Simulation summary

PBE+U run on Sr3FeV2O9 (space group P-3m1) finished: lattice parameter a = 5.528 Å, c = 6.783 Å
DFT (r2SCAN) run on KInP2S7 (space group C2), -3% biaxial strain in the (010) plane finished: lattice parameter a = 8.528 Å, b lattice parameter = 10.25 Å, c = 6.236 Å, volumetric mass density = 2.716 g/cc, mean NN distance = 2.189 Å, shortest P–neighbor distance in the first coordination shell = 1.996 Å [observed: KInP2S7 (C2): a = 8.751, b = 9.969 Å (X-ray diffraction, on the paper's own axes); unstrained KInP2S7 (phase not stated): density = 2.686 g/cm³ (single crystal, calculated from X-ray cell)]
DFT (PBEsol) run on In4P3As (space group R3m) finished: lattice parameter a = 4.194 Å, c = 41.10 Å, volumetric mass density = 4.990 g/cc, mean NN distance = 2.555 Å, shortest As–neighbor distance in the first coordination shell = 2.599 Å, largest As–ligand distance in the first coordination shell = 2.629 Å
DFT (PBE) run on PtCuAl4 (space group P4/mmm) finished: lattice parameter a = 4.231 Å, c = 5.761 Å, volumetric mass density = 5.902 g/cc, mean NN distance = 2.547 Å, shortest Al–neighbor distance in the first coordination shell = 2.542 Å, largest Al–ligand distance in the first coordination shell = 2.992 Å
DFT (PBEsol) run on BaSrHf2O6 (space group P4/mmm) finished: lattice parameter a = 5.835 Å, c = 4.124 Å, volumetric mass density = 8.018 g/cc, mean NN distance = 2.232 Å, shortest Sr–neighbor distance in the first coordination shell = 2.899 Å, largest Sr–ligand distance in the first coordination shell = 2.918 Å
PBE+U run on Cs3KV2F12 (space group P-4m2) finished: lattice parameter a = 6.520 Å, c = 8.722 Å
DFT (PBEsol) run on TaNbCo4 (space group R-3m), +4.5% biaxial strain in the (0001) plane finished: lattice parameter a = 4.904 Å, c = 22.31 Å, volumetric mass density = 10.93 g/cc, mean NN distance = 2.455 Å, shortest Nb–neighbor distance in the first coordination shell = 2.703 Å, largest Nb–ligand distance in the first coordination shell = 2.960 Å
PBE+D3(BJ) run on HfGeTe4 (space group Cmc21), -0.75% biaxial strain in the (010) plane finished: lattice parameter a = 3.931 Å, b lattice parameter = 15.71 Å, c = 10.79 Å, volumetric mass density = 7.589 g/cc, mean NN distance = 2.735 Å, shortest Hf–neighbor distance in the first coordination shell = 2.793 Å [observed: HfGeTe4 (Cmc21): a = 3.979, b = 15.953, c = 10.973 Å (290 K, diffraction, on the paper's own axes); unstrained HfGeTe4 (orthorhombic, Cmc21): density = 7.35 g/cm³ (113 K, X-ray density)]
DFT (PBE) run on Si3C2Ge (space group P3m1) finished: lattice parameter a = 3.249 Å, c = 8.685 Å, volumetric mass density = 3.783 g/cc, mean NN distance = 1.980 Å
DFT (r2SCAN) run on SbTiNbO6 (space group P-1), +1% biaxial strain in the (001) plane finished: lattice parameter a = 4.897 Å, b lattice parameter = 5.566 Å, c = 8.592 Å, volumetric mass density = 5.307 g/cc, mean NN distance = 1.903 Å, shortest Ti–neighbor distance in the first coordination shell = 1.786 Å
PBE+U run on Cs4CuNiF8 (space group P4/mmm) finished: lattice parameter a = 4.322 Å, c = 14.66 Å
DFT (PBE) run on Ga4PAsSb2 (space group P1), +1.5% uniaxial strain along [100] finished: lattice parameter a = 7.352 Å, b lattice parameter = 8.379 Å, c = 8.386 Å, volumetric mass density = 4.982 g/cc, mean NN distance = 2.501 Å, shortest Ga–neighbor distance in the first coordination shell = 2.413 Å
DFT (PBE) run on GaAl3O6 (space group Cm), -1% uniaxial strain along [100] finished: lattice parameter a = 11.97 Å, b lattice parameter = 2.992 Å, c = 5.740 Å, volumetric mass density = 4.101 g/cc, mean NN distance = 1.812 Å, shortest O–neighbor distance in the first coordination shell = 1.773 Å
PBE+D3(BJ) run on Hf4SSe7 (space group Cm), +2.4% biaxial strain in the (100) plane finished: lattice parameter a = 24.78 Å, b lattice parameter = 3.795 Å, c = 6.555 Å, volumetric mass density = 7.252 g/cc, mean NN distance = 2.654 Å, shortest Se–neighbor distance in the first coordination shell = 2.682 Å
DFT (PBE) run on SiC4 (space group R3m), -1% biaxial strain in the (0001) plane finished: lattice parameter a = 2.749 Å, c = 34.24 Å, volumetric mass density = 3.385 g/cc, mean NN distance = 1.614 Å, shortest C–neighbor distance in the first coordination shell = 1.532 Å, largest C–ligand distance in the first coordination shell = 1.850 Å
DFT (PBEsol) run on Ag4PdCuSn2 (space group Pm) finished: lattice parameter a = 4.989 Å, b lattice parameter = 4.649 Å, c = 5.856 Å, volumetric mass density = 10.26 g/cc, mean NN distance = 2.807 Å, angle β between the conventional lattice vectors a and c = 90.02 °
DFT (PBEsol) run on Ag3Cu3Sn2 (space group Pmm2) finished: lattice parameter a = 4.490 Å, b lattice parameter = 5.801 Å, c = 4.957 Å, volumetric mass density = 9.667 g/cc, mean NN distance = 2.732 Å, shortest Cu–neighbor distance in the first coordination shell = 2.690 Å
DFT-LDA run on Pt3Pd4NiSi8 (space group Pm) finished: lattice parameter a = 5.492 Å, b lattice parameter = 3.486 Å, c = 11.85 Å, volumetric mass density = 9.478 g/cc, mean NN distance = 2.386 Å, angle β between the conventional lattice vectors a and c = 90.09 °
PBE+D3(BJ) run on Sn3GeSe8 (space group P2/m), +2% uniaxial strain along [100] finished: lattice parameter a = 6.687 Å, b lattice parameter = 3.776 Å, c = 11.82 Å, volumetric mass density = 5.900 g/cc, mean NN distance = 2.682 Å, shortest Ge–neighbor distance in the first coordination shell = 2.629 Å
PBE+D3(BJ) run on WMoS4 (space group P-6m2), at 1 GPa finished: lattice parameter a = 3.142 Å, c = 11.95 Å, volumetric mass density = 6.634 g/cc, mean NN distance = 2.400 Å, shortest W–neighbor distance in the first coordination shell = 2.404 Å, largest W–ligand distance in the first coordination shell = 2.404 Å
DFT (PBE) run on Si2CGe (space group P-4m2) finished: lattice parameter a = 3.451 Å, c = 5.135 Å, volumetric mass density = 3.824 g/cc, mean NN distance = 2.079 Å, shortest C–neighbor distance in the first coordination shell = 1.995 Å, largest C–ligand distance in the first coordination shell = 1.995 Å
DFT (PBE) run on W3CrO12 (space group Pmmm) finished: lattice parameter a = 3.792 Å, b lattice parameter = 5.326 Å, c = 10.66 Å, volumetric mass density = 6.136 g/cc, mean NN distance = 1.873 Å
DFT (PBE) run on Y2ScInN4 (space group R3m) finished: lattice parameter a = 3.387 Å, c = 32.60 Å, volumetric mass density = 6.054 g/cc, mean NN distance = 2.359 Å, shortest Sc–neighbor distance in the first coordination shell = 2.288 Å, largest Sc–ligand distance in the first coordination shell = 2.354 Å
DFT (PBEsol) run on anti-ThCr2Si2-type Er2BiO2 (space group I4/mmm), at 8 GPa finished: lattice parameter a = 3.714 Å, c = 12.83 Å, volumetric mass density = 10.80 g/cc, mean NN distance = 2.401 Å, shortest O–neighbor distance in the first coordination shell = 2.160 Å, largest O–ligand distance in the first coordination shell = 2.160 Å [observed: Er2BiO2 (I4/mmm) at ambient pressure: a = 3.845 Å (powder)]
DFT (PBEsol) run on InGa2N3 (space group P63mc) finished: lattice parameter a = 3.293 Å, c = 16.22 Å, volumetric mass density = 6.459 g/cc, mean NN distance = 1.970 Å
DFT (PBEsol) run on Ga6Se7 (space group P21/m), +0.5% biaxial strain in the (001) plane finished: lattice parameter a = 8.828 Å, b lattice parameter = 3.844 Å, c = 16.52 Å, volumetric mass density = 5.842 g/cc, mean NN distance = 2.546 Å, shortest Se–neighbor distance in the first coordination shell = 2.475 Å
DFT (PBE) run on Na2CuNbO4 (space group P-6m2), at 3 GPa finished: lattice parameter a = 3.470 Å, c = 10.09 Å, volumetric mass density = 4.207 g/cc, mean NN distance = 2.020 Å, shortest O–neighbor distance in the first coordination shell = 1.882 Å, largest O–ligand distance in the first coordination shell = 2.003 Å
DFT (PBE) run on Rb2MnSe2 (space group Ibam), -1.2% biaxial strain in the (100) plane finished: lattice parameter a = 7.472 Å, b lattice parameter = 13.73 Å, c = 6.617 Å, volumetric mass density = 3.756 g/cc, mean NN distance = 2.935 Å, shortest Mn–neighbor distance in the first coordination shell = 2.571 Å [observed: Rb2MnSe2 (Ibam): a = 7.352, b = 13.711, c = 6.574 Å (diffraction, on the paper's own axes)]
DFT (PBEsol) run on Ti2WNiSi4 (space group Pm), -1% biaxial strain in the (100) plane finished: lattice parameter a = 5.023 Å, b lattice parameter = 3.618 Å, c = 6.027 Å, volumetric mass density = 6.881 g/cc, mean NN distance = 2.402 Å, shortest Ni–neighbor distance in the first coordination shell = 2.300 Å
DFT (PBEsol) run on InScO3 (space group P63/mmc), -0.5% biaxial strain in the (0001) plane finished: lattice parameter a = 3.408 Å, c = 12.56 Å, volumetric mass density = 5.464 g/cc, mean NN distance = 2.075 Å, shortest In–neighbor distance in the first coordination shell = 2.221 Å, largest In–ligand distance in the first coordination shell = 2.221 Å
DFT (PBE) run on WSiC2 (space group P3m1) finished: lattice parameter a = 3.104 Å, c = 11.17 Å, volumetric mass density = 8.408 g/cc, mean NN distance = 1.935 Å, shortest Si–neighbor distance in the first coordination shell = 1.890 Å, largest Si–ligand distance in the first coordination shell = 1.932 Å
rev-vdW-DF2 run on Sn2Si4C5Ge (space group P3m1) finished: lattice parameter a = 3.167 Å, c = 19.32 Å, volumetric mass density = 4.771 g/cc, mean NN distance = 1.999 Å